Computed values

La2AsBi [Imma] was studied in PET-OMAD-S (machine-learned potential), where its Voigt–Reuss–Hill shear modulus equals 14.50 GPa, its isotropic Young's modulus in the Voigt–Reuss–Hill (VRH) scheme equals 39.76 GPa, its maximum phonon frequency at Γ (simulation cell) equals 138.4 cm⁻¹, its E − E(R-3m ordering) equals 31.44 meV per atom, its Hill-averaged Poisson ratio equals 0.371 and its longitudinal wave speed cL in a polycrystal equals 3.132 km s⁻¹.
monoclinic Cr1 Mo1 O6 Sr1 [Cm] was studied in DFT-PBEsol, where its DOS within ~0.2 eV of EF equals 0.411 states/eV per atom, its spin polarization near EF equals 99.28 % and its maximum local spin moment equals 1.335 Bohr magnetons.
hexagonal Ni3Sn (at 2 GPa) was studied in LAK, where its DOS within ~0.2 eV of EF equals 0.575 states/eV per atom.
Within DD-RSH-CAM, Rb3MnO4 [I-42m] is found to have a maximum local spin moment of 2.647 Bohr magnetons.
orthorhombic triiron boride [Pnma] (+1% biaxial strain in the (010) plane) was studied in DFT-PBEsol, where its maximum distance from Fe to its first-shell neighbors equals 2.113 Å and its lattice strain Δd/d0 of the (010) planes equals -0.787 %.
Within DFT (LDA), SrCa3Ir2Ag2N2 [Pmma] is found to have a DOS within ~0.4 eV of EF of 0.383 states/eV per atom.
monoclinic Mg1 O10 P2 V2 [C2/m] (-1% uniaxial strain along [010]) was studied in DFT-r2SCAN, where its magnetization M equals 0.13 μB/atom.
hexagonal copper cyanide [P6mm] was studied in DFT (LDA), where its hole effective mass mh* harmonically averaged over directions equals 2.554 m_0.
Within r2SCAN+SOC, trigonal In2 N1 Ti6 [P-3m1] (at 3 GPa) is found to have a calculated band gap Eg of 0.00 eV.
trigonal Nb3 S4 Se4 Ti1 [P3m1] (at 4.5 GPa) was studied in r2SCAN+D3(BJ) (remark: doubtful), where its DOS within ~0.4 eV of EF equals 0.366 states/eV per atom.
AgLaPt2Al2 [P-3m1] was studied in SCAN+rVV10, where its V/N equals 18.8 Å³ per atom.
Within DFT-r2SCAN, tetragonal C2 Mo3 [P4/mbm] is found to have a volumetric mass density of 9.397 g/cm³, an average nearest-neighbor distance of 2.247 Å, a cell parameter a of 6.112 Å, a c-axis lattice parameter of 2.951 Å and an average first-shell bond length around the C site of 2.233 Å.
Within r2SCAN-L, orthorhombic C1 Cr2 N3 Zr2 [Imm2] is found to have a DOS within ~0.2 eV of EF of 0.431 states/eV per atom, a spin polarization near EF of 10.12 % and a maximum local spin moment of 0.912 Bohr magnetons.
Within DFT-PBEsol, monoclinic Mo1 W6 [C2/m] (at 12 GPa) is found to have a V/N of 15.1 Å³ per atom.
Mn5PtCo6 [Cmmm] was studied in DFT-r2SCAN, where its magnetization M equals 2.25 μB/atom.
Within HSE06@PBE, monoclinic indium(II) telluride [C2/m] is found to have a calculated band gap Eg of 1.24 eV. Measurements on InTe (tetragonal TlSe-type, I4/mcm) find a band gap of 0.4 eV (77 K, scanning tunnelling spectroscopy).